Calculated properties

[r2SCAN] TaSi in Fm-3m: volume per atom = 16.9 Å³/atom
[r2SCAN] Sr3In4O9 in R32, (01-12) face (remark: perhaps lowered by a distortion): surface energy = 0.93 J/m²
[r2SCAN] LiZn2Ga in Fm-3m: bulk modulus B = 65 GPa
[r2SCAN+rVV10] Cs2NaSb in P63/mmc, (0001) face: valence band maximum below the vacuum level = 1.81 eV
[r2SCAN] LaNi2Al3 in Cmcm: shear modulus = 62 GPa, Young's modulus (Y) = 155 GPa
[r2SCAN] Ti2MnOs in Fm-3m: maximum local magnetic moment = 1.72 Bohr magnetons, saturation magnetization = 0.14 T, unsigned degree of spin polarisation at EF = 73 %, energy of the lowest non-ferromagnetic order relative to the ferromagnetic state = 96 meV per magnetic atom
[r2SCAN+rVV10] In4AsSe3 in I4/mmm: area fraction of {001} facets in the Wulff shape = 8.1 %
[r2SCAN] Na7Sr8Mn8TlH48 in Imm2: volume per atom = 11.3 Å³/atom
[r2SCAN] MnAu2 in I4/mmm: ΔHf = -0.30 eV per atom
[r2SCAN] Sc3AsTe2 in R-3m, (01-12) face (remark: on (01−12), O next to Sc, H to As and Sc): activation barrier Ea for H2O(ads) dissociation calculated with the r2SCAN functional = 0.86 eV, r2SCAN TS energy for H2O dissociation relative to the gas-phase molecule and clean surface = -0.07 eV
[RPBE] Ca3AlO in Pm-3m, (100) face: adsorption energy of atomic nitrogen at the GGA-RPBE level = -1.55 eV
[r2SCAN] monoclinic RbTaO3 in C2/m: volume per atom = 16.7 Å³/atom [experiment: volume 16.53 Å³/atom (diffraction)]
[the study of a defect (r2SCAN, against HSE06's band edges)] Pb3GeO5 in P21, hydrogen interstitial: formation energy of the defect with the Fermi level at mid-gap, under growth conditions that favour it = 0.39 eV
[the study of a defect in HSE06 (with r2SCAN+rVV10's lattice and size correction)] GaAlSe3 in Cc, bromine replacing selenium: HSE06 donor charge transition level below the conduction band minimum = 0.62 eV, EA − E_VBM of the defect (HSE06) = 1.91 eV, HSE06 trap depth of the deepest defect level, relative to the nearest band edge = 0.62 eV
[r2SCAN] Hf4ON in P21/c: bulk modulus B = 187 GPa
[RPBE] HfAu3 in Pmmn, (100) face, slab: large: adsorption energy of atomic oxygen at the GGA-RPBE level = -0.65 eV
[r2SCAN+rVV10] CeAl2Ge2 in P-3m1, (20-21) face: work function Φ = 4.12 eV
[HSE06's gap, shifted by Allen-Heine-Cardona theory (r2SCAN) and a learned potential's expansion (of a structure that only it relaxed)] zincblende LiF in F-43m: band gap energy Eg at T = 300 K (phonons calculated with r2SCAN) = 8.70 eV
[RPA, on RPBE's structures] Zr2AlSi in Amm2, (111) face, sites: 2: RPA adsorption energy of CO = -1.46 eV
[r2SCAN] Pd23AuSb12Te12 in R3: shear modulus = 27 GPa, Young's modulus (Y) = 74 GPa
[the study of a defect (r2SCAN, against HSE06's band edges)] ordered Sn0.75Ge0.25O2 in Immm, cobalt interstitial: formation energy of the defect with the Fermi level at mid-gap, under growth conditions that favour it = -0.29 eV, energy to form the interstitial from its elemental reservoir at a mid-gap Fermi level = -0.29 eV
[PBEsol] antiperovskite Sc3AlC in Pm-3m: ΔHf = -0.62 eV per atom
[r2SCAN] Hf4AlC3 in P63/mmc, (10-12) surface: surface energy = 2.43 J/m²
[r2SCAN+D4] BiSc3S6 in C2/c: volume per atom = 23.0 Å³/atom
[HSE06] PbZrO4 in P2/c: calculated band-gap energy = 3.27 eV
[r2SCAN] CePdSn in P-62m: theoretical density = 8.66 g/cm3, energy above the convex hull of competing phases = -85 meV/atom, E_coh per atom = 4.71 eV per atom, electronic density of states at the Fermi level N(EF) = 0.31 per eV per atom
[B3LYP] CaMg7Hg8O16 in C2/m: calculated band-gap energy = 3.79 eV
[r2SCAN+rVV10, for its lowest face] Ba3SiO5 in I4/mcm: surface energy = 0.95 J/m², ionization potential of the surface = 3.48 eV
[r2SCAN] CuMgInTe3 in I-42d: ΔHf = -0.58 eV per atom
[the study of adsorption in HSE06 (starting from r2SCAN's structures)] Cs3Mo2Cl9 in P63/mmc, (10-10) surface: energy of adsorption of CO from the Heyd–Scuseria–Ernzerhof (HSE06) functional = -0.07 eV
[r2SCAN] ScRh18Zn10B8 in P4/mbm: ΔHf = -0.48 eV per atom
[r2SCAN] NbCuAl in Amm2: ΔHf = -0.33 eV per atom